Computed values

| Crystal | Symmetry | Case | Method | Remark | Result | lab value |
|---|---|---|---|---|---|---|
| hexagonal Co4ZnGaN2 | P-6m2 | - | DFT (PBEsol) | - | N(E) within ~0.2 eV of E_F 0.507 states/eV per atom | - |
| orthorhombic Ga5N2P2As | Imm2 | +2% strain along the [010] axis, no transverse cell relaxation | r2SCAN meta-GGA | - | effective mass of electrons 0.10 m_0 | - |
| orthorhombic Cs2YbBrCl3 | Cmme | - | HSE06 hybrid DFT | - | crystallographic density D_x 3.938 g/cm^3; average nearest-neighbor distance 2.928 angstrom; unit-cell edge length a 7.770 angstrom; unit-cell parameter b 17.31 angstrom; unit-cell parameter c 7.840 angstrom | - |
| Cd2Zn3S2Se3 | Imm2 | - | DFT (PBEsol) | - | formation energy -0.66 eV atom⁻¹ | - |
| orthorhombic Ga4SnSb2Te | Fmm2 | Fmm2 atomic arrangement | HSE06 hybrid DFT | - | effective mass of electrons 0.03 m_0 | - |
| monoclinic K3BSb2 | C2/c | - | PET-MAD-S 1.6 (machine-learned potential) | - | average volume per atom 37.2 A^3/atom | - |
| tetragonal Pb2CuO2Cl2 | I4/mmm | - | GAM | doubtful: it includes the strain energy of another functional's geometry | formation energy -0.84 eV atom⁻¹ | - |
| beta-oxygen | R-3m | at p = 1 GPa | optB88-vdW | - | maximum local spin moment 1.000 μB | - |
| tetragonal pentaniobium trisilicide (Nb5Si3) | I4/mcm | +3% axial strain in the [100] direction | r2SCAN meta-GGA | - | average volume per atom 16.4 A^3/atom | unstrained Nb5Si3 (I4/mcm): volume = 16.03 Å³/atom (diffraction) |
| rhombohedral NbMoSe4 | R3m | at p = 2 GPa | DFT-LDA | - | computed band-gap energy 0.00 eV | - |
| CoNiGe2Si2 | R3m | at 5 GPa | rMS-RPBEl | - | N(E) within ~0.2 eV of E_F 0.188 states/eV per atom | - |
| tetragonal Ni5Cu2Sn | I4/mmm | - | SevenNet-0 (machine-learned potential) | - | formation energy -0.05 eV atom⁻¹ | - |
| X2-yttrium orthosilicate | C2/c | ε_biax = +1% in the (010) plane | PET-MAD-S 1.6 (machine-learned potential) | - | average volume per atom 13.6 A^3/atom | unstrained Y2SiO5 (C2/c): volume = 13.83 Å³/atom (diffraction) |
| monoclinic selenium (Se) | C2/c | at p = 4 GPa | PBEsol+D3 | doubtful: the gap is so narrow that the bands may be inverted | effective mass of electrons 0.18 m_0 | - |
| trigonal CsRbCaFeH6 | P3m1 | - | N12-SX | - | computed band-gap energy 2.23 eV | - |
| trigonal VNb2TiN4 | P3m1 | - | DFT (PBEsol) | - | average volume per atom 9.8 A^3/atom | - |